LiIO4 (P21/c): theory against experiment

### Volume
| source | value | notes |
|---|---|---|
| experiment | 14.40 Å³/atom | diffraction |
| r2SCAN | 14.41 Å³/atom | calculated |